With PET-OMat-S (machine-learned potential), we obtain for ordered Si<sub>2.5</sub>Ge<sub>0.5</sub>C<sub>2</sub> in R3m (12 GPa) (remark: doubtful: the cells may differ in a second way, such as a distortion that only some of them made, so their differences needn't come from the stated change) an average volume per atom of 11 Å³/atom.

With PET-MAD-S 1.6 (machine-learned potential), we obtain for tantalum molybdenum nitride (TaMo<sub>2</sub>N<sub>3</sub>) in P-3m1 an average volume per atom of 10 Å³/atom.

Calculations on W3Mo5N8 in P3m1 (+1% biaxial strain in the (0001) plane) with PET-OMat-S (machine-learned potential) yield a total energy per atom referenced to zero strain of 3.127 meV per atom and a mean biaxial stress (tension positive) of 4.928 GPa.

With PBE+U, we obtain for strontium zinc vanadium oxide (Sr<sub>3</sub>ZnV<sub>2</sub>O<sub>9</sub>) in P-3m1 a lattice constant a of 5.550 Å and a c of 6.835 Å.

With GGA-PBEsol, we obtain for Ga<sub>4</sub>NPAs<sub>2</sub> in Aem2 an average volume per atom of 19 Å³/atom.

With LDA, we obtain for an ultrathin sheet of tungsten molybdenum rhenium sulfide (WMoReS<sub>6</sub>) a work function φ of 4.5 eV.

With r²SCAN, we obtain for CoRu2 in Fm-3m a net spin moment of 0.7 μB per atom.

Calculations on Cu2S in P43212 (+1% uniaxial strain along [110], other dimensions held) with GGA-PBEsol (remark: doubtful) yield a reciprocal of the direction-averaged inverse hole effective mass of 0.954 m_e. Measurements on unstrained Cu2S (α, orthorhombic) find a hole mass of 1.8 m_e.

With LDA, we obtain for HgTe in F-43m a bulk modulus K of 46 GPa. Experiment gives it a bulk modulus of 42.2 GPa (quoted from Landolt-Börnstein).

With GGA-PBEsol, we obtain for lanthanum carbide (LaC<sub>2</sub>) in I4/mmm (constrained to the YC<sub>2</sub> lattice) a mean nearest-neighbour distance of 1.664 Å and an avg. NN distance at the La site (10 neighbors) of 2.600 Å.

With GGA-PBEsol, we obtain for ordered Sc<sub>0.25</sub>Ga<sub>0.25</sub>Al<sub>0.5</sub>N in P-42m (remark: without LO-TO splitting) an ω<sub>max</sub>(Γ) of 699 cm^-1.

With MS2, we obtain for an ultrathin sheet of ordered GaSe<sub>0.5</sub>S<sub>0.5</sub> (strained +3% along both in-plane axes) (remark: doubtful) an ionization potential of 6.0 eV.

Calculations on the Ni-Au compound Ni<sub>3</sub>Au in Imm2 (under biaxial strain of +0.5% in the (010) plane) with GGA-PBEsol yield a net spin moment of 0.4 μB per atom. In the lab, unstrained Ni0.75Au0.25 (alloy, Fm-3m) shows a saturation moment per atom of 0.32 μB (quenched solid solution, from saturation magnetisation extrapolated to 0 K).

With LDA, we obtain for ordered InSe<sub>0.5</sub>S<sub>0.5</sub> in P-6m2 a lowest zone-center optical phonon frequency (negative if imaginary) of 18.66 cm^-1.

With GGA-PBEsol, we obtain for Na<sub>2</sub>H<sub>3</sub>CO<sub>4</sub>F in P2<sub>1</sub>/m ((010)-plane biaxial strain: +2%, cell clamped out of plane) a m<sub>e</sub>* of 0.59 m_e.

With GGA-PBEsol, we obtain for Al2O3 in R-3 (+0.8% biaxial strain in the (0001) plane) an ε<sub>zz</sub> (z normal to the (0001) plane) of -0.366 %.

With GGA-PBEsol, we obtain for 4H-SrMnO3 in P63/mmc (+2.4% uniaxial strain along [1-100], other dimensions held) (remark: not the ground state) a net spin moment of 0.6 μB per atom.

Calculations on ordered AlAs<sub>0.5</sub>Sb<sub>0.5</sub> in P-4m2 with HSE yield a theoretical smallest valence-to-conduction band gap at the same k-point of 1.426 eV.

Calculations on ordered In<sub>0.5</sub>Ga<sub>0.5</sub>P<sub>0.5</sub>As<sub>0.5</sub> in P3m1 with TPSS yield an average volume per atom of 25 Å³/atom.

With RPBE, we obtain for hexagonal-diamond Ge (+3% axial strain in the [11-20] direction) a theoretical band gap of 0.0 eV.

Calculations on InSb<sub>3</sub>SeTe<sub>5</sub> in Cm with PBE+D3(BJ) yield an avg. NN distance at the In site (5 neighbors) of 3.151 Å.

Calculations on ReMoS<sub>2</sub>Se<sub>2</sub> in P3m1 with vdW-DF-C09 yield a near-Fermi-level density of states (DOS, window half-width ≈ 0.2 eV) of 0.492 states/eV per atom.

With PET-OMat-S+D3(BJ) (machine-learned potential), we obtain for indium telluride (InTe) in C2/m an average volume per atom of 30 Å³/atom. In the lab, InTe (Fm-3m) shows a volume of 29.22 Å³/atom (diffraction).

Calculations on ordered Ga<sub>0.5</sub>Al<sub>0.5</sub>Bi in P-4m2 with GGA-PBEsol yield an average volume per atom of 32 Å³/atom.

With HSE06@PBE, we obtain for RbCl in Fm-3m (on the lattice of KCl) a theoretical band gap of 6.8 eV. Measurements on unstrained RbCl (Fm-3m) find a band gap of 8.3 eV.

Calculations on ordered Ge<sub>0.25</sub>Sn<sub>0.5</sub>Si<sub>0.25</sub>O<sub>2</sub> in Cmm2 with MACE-MPA-0 (machine-learned potential) yield a bulk modulus K of 200 GPa.

Calculations on tin oxide (SnO) in P6<sub>3</sub>mc with r²SCAN (remark: doubtful: it includes the strain energy of another functional's geometry) yield an E<sub>form</sub> of -0.8 eV/atom. In the lab, SnO (P4/nmm) shows a formation enthalpy of -286 kJ/mol (298 K).

With r²SCAN, we obtain for the Ni-Sn compound NiSn<sub>4</sub> in Ccce a near-Fermi-level density of states (DOS, window half-width ≈ 0.2 eV) of 0.379 states/eV per atom.

With PET-OMat-S (machine-learned potential), we obtain for In3GaO6 in R32 (+1.5% biaxial strain in the (10-10) plane) an average volume per atom of 13 Å³/atom.

With GGA-PBEsol, we obtain for Co3O4 in Fd-3m (+2.4% biaxial strain in the (111) plane) a net spin moment of 0.0 μB per atom.

Calculations on hafnium zirconium niobium nitride (Hf<sub>2</sub>ZrNbN<sub>4</sub>) in P2/m (under biaxial strain of +1.2% in the (001) plane) with GGA-PBE yield a lattice constant a of 5.596 Å, a b of 3.230 Å, a c of 5.520 Å, a mass per unit volume of 10.56 g/cm³, a mean nearest-neighbour distance of 2.255 Å and a shortest Hf nearest-neighbour distance of 2.237 Å.

Calculations on TaGe2 in P6222 (-3% biaxial strain in the (10-10) plane) with r²SCAN yield an average volume per atom of 15 Å³/atom. When unstrained TaGe2 (P6222) is measured, the volume is 15.79 Å³/atom (diffraction).